{"compound": "CrTi2Hf2C5", "space_group": "R-3m", "system": "-2% biaxial strain in the (0001) plane", "method": "PET-OMat-S (machine-learned potential)", "energy relative to the unstrained cell [meV/atom]": 13.45, "mean in-plane stress, positive in tension [GPa]": -10.37}
{"compound": "Bi2Ga2Te3", "space_group": "R-3m", "method": "LDA", "density of states within about 0.2 eV of the Fermi level [states/eV per atom]": 0.401}
{"compound": "MoW2Si6", "space_group": "C222", "system": "-0.5% biaxial strain in the (001) plane", "method": "PET-OMAD-S (machine-learned potential)", "energy relative to the unstrained cell [meV/atom]": 0.827, "mean in-plane stress, positive in tension [GPa]": -1.998}
{"compound": "LaCa2SiP", "space_group": "P4mm", "method": "r2SCAN", "energy of formation [eV/atom]": -0.51}
{"compound": "Al2Sc3YN6", "space_group": "C2", "system": "+2% biaxial strain in the (001) plane, other dimensions held", "method": "r2SCAN", "hole mass (harmonic mean over directions) [m_e]": 0.416, "energy relative to the unstrained cell [meV/atom]": 14.20, "mean in-plane stress, positive in tension [GPa]": 9.880}
{"compound": "TaS2", "system": "isolated sheet, -2.4% biaxial strain in its plane", "method": "PBE", "density of states within about 0.2 eV of the Fermi level [states/eV per atom]": 0.721, "energy relative to the unstrained cell [meV/atom]": 19.55, "mean in-plane stress, positive in tension [N/m]": -4.346}
{"compound": "ZnMgO2", "space_group": "P4/mmm", "method": "vdW-DF-cx", "volume [Å³/atom]": 9.8}
{"compound": "TaMo", "space_group": "Pm-3m", "method": "EAM (force field)", "volume [Å³/atom]": 16.7}
{"compound": "antiferrodistortive TiSrO3", "method": "PW91", "remark": "doubtful", "hole mass (harmonic mean over directions) [m_e]": 1.465}
{"compound": "GeHfO3", "space_group": "Pm-3m", "method": "PBE", "bulk modulus [GPa]": 168}
{"compound": "Nb2ZnSe6", "space_group": "P4_2/mnm", "system": "at 6 GPa", "method": "MACE-MPA-0 (machine-learned potential)", "volume [Å³/atom]": 22.1}
{"compound": "Ru2PbBaO6", "space_group": "P4/nbm", "method": "PBE", "net moment [μB/atom]": 0.30}
{"compound": "Zn4Te3S", "space_group": "Cm", "system": "+1% uniaxial strain along [010]", "method": "Stillinger-Weber (force field)", "volume [Å³/atom]": 26.2}
{"compound": "Lu2YLaO6", "space_group": "R32", "method": "MACE-MPA-0 (machine-learned potential)", "remark": "without LO-TO splitting", "top optical phonon [cm-1]": 635}
{"compound": "willemite-II Si3N4", "system": "at 8 GPa", "method": "SevenNet-0 (machine-learned potential)", "lowest optical phonon at the zone centre (negative if imaginary) [cm⁻¹]": 253.9}
{"compound": "W2NbTaO8", "space_group": "Pm", "method": "PBEsol", "density of states within about 0.4 eV of the Fermi level [states/eV per atom]": 0.397}
{"compound": "Ag5InSn2", "space_group": "Pmm2", "system": "at 2 GPa", "method": "LDA", "calculated band gap [eV]": 0.00}
{"compound": "Cu3Au-type PtNi3", "method": "EAM (force field)", "lowest optical phonon at the zone centre (negative if imaginary) [cm⁻¹]": 153.7}
{"compound": "3R-MoS2", "space_group": "R3m", "system": "+0.8% uniaxial strain along [11-20]", "method": "PBE+D3(BJ)", "hole mass (harmonic mean over directions) [m_e]": 0.670, "energy relative to the unstrained cell [meV/atom]": 0.647, "uniaxial stress, positive in tension [GPa]": 1.659, "lab value": "unstrained MoS2 (2H, P63/mmc): hole mass 0.8 m_e (in the basal plane, 20 K, ARPES)"}
{"compound": "Pd3Sb", "space_group": "I-4", "method": "PBE", "density of states within about 0.4 eV of the Fermi level [states/eV per atom]": 0.383}
{"compound": "IrCoCu2Al4", "space_group": "Cmm2", "method": "PBEsol", "density of states within about 0.2 eV of the Fermi level [states/eV per atom]": 0.093}
{"compound": "FeBr2", "system": "sheet", "method": "RPBE", "lowest optical phonon at the zone centre (negative if imaginary) [cm⁻¹]": 78.51}
{"compound": "PdNi", "space_group": "Pm-3m", "method": "PW91", "density of states within about 0.2 eV of the Fermi level [states/eV per atom]": 1.406, "mean Fermi velocity [10⁵ m/s]": 2.894, "spin polarisation near the Fermi level [%]": -60.63, "largest spin moment on one atom [μB]": 0.820}
{"compound": "K2NbBiO6", "space_group": "Fm-3m", "method": "PW91", "mean electron mass [m_e]": 0.25}
{"compound": "ZnMgSe2", "space_group": "P6_3mc", "method": "PBEsol", "lowest optical phonon at the zone centre (negative if imaginary) [cm⁻¹]": 29.58}
{"compound": "chalcopyrite ZnGeP2", "space_group": "I-42d", "system": "+1.5% uniaxial strain along [001], other dimensions held", "method": "optB88-vdW", "mean electron mass [m_e]": 0.07}
{"compound": "B3NP2", "space_group": "Imm2", "system": "+3% biaxial strain in the (100) plane", "method": "HSE06@PBE", "calculated smallest direct gap [eV]": 1.614}
{"compound": "Cr2ZnTe4", "space_group": "Fd-3m", "method": "PET-OMat-S (machine-learned potential)", "bulk modulus [GPa]": 51}
{"compound": "Ge3Si7", "space_group": "R3m", "method": "PET-MAD-S 1.6 (machine-learned potential)", "remark": "without LO-TO splitting", "top optical phonon [cm-1]": 495, "lab value": "Ge3Si7 (alloy, Fd-3m): highest zone-centre phonon 499 cm⁻¹ (film, Raman)"}
{"compound": "Cd3Mn", "space_group": "P4/mmm", "method": "PBEsol", "density of states within about 0.4 eV of the Fermi level [states/eV per atom]": 0.505, "largest spin moment on one atom [μB]": 3.517}
{"compound": "Nb2CN", "space_group": "P4/mmm", "method": "PBEsol", "lattice constant a [Å]": 3.121, "lattice constant c [Å]": 4.411, "density [g/cm³]": 8.186, "mean distance to the nearest neighbour [Å]": 2.206, "shortest distance from N to its first shell of neighbours [Å]": 2.206, "longest distance from N to its first shell of neighbours [Å]": 2.207}
{"compound": "PtCoFe2", "space_group": "P2/m", "system": "on the lattice of Fe2CoNi", "method": "PBEsol", "net moment [μB/atom]": 1.76}